DFT-PBEsol run on L12 Co₃Ta(311) surface, 5.4 Å film finished: theoretical band-gap energy = 0.00 eV
HISS run on orthorhombic AgRbO₂(100) surface [Cmcm], 9.3 Å film finished: theoretical band-gap energy = 3.19 eV
r2SCAN+D3(BJ) run on trigonal Ca₂OCl₂ [P3̄m1] finished: theoretical band-gap energy = 4.68 eV
DFT-HSE06 run on Cd2GeSe4 [I-42m], (101) surface, 15.7 Å film finished: theoretical band-gap energy = 2.38 eV
SOGGA11 run on triclinic ZrTl₄Te₄ [P1̄] finished: theoretical band-gap energy = 0.34 eV
DFT-HSE06 run on wolframite-type TaGaO₄(010) surface, 11.2 Å film finished: theoretical band-gap energy = 4.88 eV; vs measured: bulk TaGaO4 (P2/c): band gap = 4.61 eV (powder, diffuse reflectance)
DFT-r2SCAN run on Rh₃Ti, film, in (111) orientation,, about 13 Å thick, with Ir for the outermost Rh finished: theoretical band-gap energy = 0.00 eV
DFT-PBEsol run on tetragonal ZnAg₂Ca₃ [P4/mmm] finished: theoretical band-gap energy = 0.00 eV
r2SCAN50 run on monoclinic Ba₂CPNBr₂ [Cm] finished: theoretical band-gap energy = 6.01 eV
DFT-HSE06 run on BaPd2Ga [P63/mmc], (10-10) surface, 3.8 Å film finished: theoretical band-gap energy = 0.00 eV
HSE03 run on orthorhombic Pd₃Rb₂S₄(010) surface [Fddd], 5.4 Å film finished: theoretical band-gap energy = 0.46 eV
HISS run on MgY2Se3, (001) film, about 9 Å thick (on the ordered crystal's own axes), with Lu for the outermost Y finished: theoretical band-gap energy = 0.00 eV
WC run on BaSr2Au6, (10-10) film, about 7 Å thick ({11-20} on the underlying hexagonal axes), with Pt for the outermost Au finished: theoretical band-gap energy = 0.00 eV
DFT-HSE06 run on monoclinic GaNi₂S₃ [Cc] finished: theoretical band-gap energy = 0.00 eV
DFT-HSE06 run on orthorhombic MoTaB(001) surface [Cmcm], 7.9 Å film finished: theoretical band-gap energy = 0.00 eV
DFT-r2SCAN run on hexagonal WCa₃N₃(0001) surface [P6₃/m], 10.0 Å film (remark: doubtful) finished: theoretical band-gap energy = 0.00 eV
DFT-HSE06 run on tetragonal Al₃CoRhIr(110) surface [P4mm], 4.2 Å film finished: theoretical band-gap energy = 0.00 eV
sX-LDA run on rhombohedral Nb₂Pb₃O₈ [R3̄m] finished: theoretical band-gap energy = 3.89 eV; vs measured: Nb2Pb3O8 (phase not stated): band gap = 2.72 eV
DFT-HSE06 run on tetragonal PtCo₄Ir₃(110) surface [P4mm], 3.7 Å film finished: theoretical band-gap energy = 0.00 eV
PBEsol+DMFT run on tetragonal AgTi₂(100) surface [I4/mmm], 4.4 Å film finished: theoretical band-gap energy = 0.00 eV
DFT-HSE06 run on triclinic RuHf₆S [P1̄] finished: theoretical band-gap energy = 0.00 eV
BLYP run on orthorhombic Sn₃Ni₃Ca₂BaGe₆ [Fmm2] finished: theoretical band-gap energy = 0.00 eV
DFT (LDA) run on rhombohedral InGeTe₂(112̄0) surface [R3̄m], 6.4 Å film finished: theoretical band-gap energy = 0.00 eV
HSE06+D3(BJ) run on trigonal PoSbBr [P3m1], free-standing 2D crystal, 4 layers finished: theoretical band-gap energy = 0.00 eV
DFT-HSE06 run on rhombohedral MoWTa₂O₁₁ [R3m] finished: theoretical band-gap energy = 4.17 eV
B3PW91 run on BaPb3Ca4Te8 [I4/mmm] finished: theoretical band-gap energy = 2.09 eV
DFT-PBEsol run on orthorhombic Pd₂GdSi(100) surface [Pnma], 11.0 Å film finished: theoretical band-gap energy = 0.00 eV
TM run on monoclinic Nb₂PtS₆ [C2/m], free-standing 2D crystal, 2 layers finished: theoretical band-gap energy = 0.00 eV
HSE06+D3(BJ) run on SnAsSe3 [P63mc], sheet, 2 layers finished: theoretical band-gap energy = 0.00 eV
DFT-HSE06 run on tetragonal Ru₃GeSi₂ [P4/mmm] finished: theoretical band-gap energy = 0.00 eV
DFT-HSE06 run on trigonal MoNbCr₂N₄(112̄0) surface [P3m1], 4.2 Å film finished: theoretical band-gap energy = 0.00 eV
r2SCAN+D3(BJ) run on Bi3Se4 [R-3m] finished: theoretical band-gap energy = 0.00 eV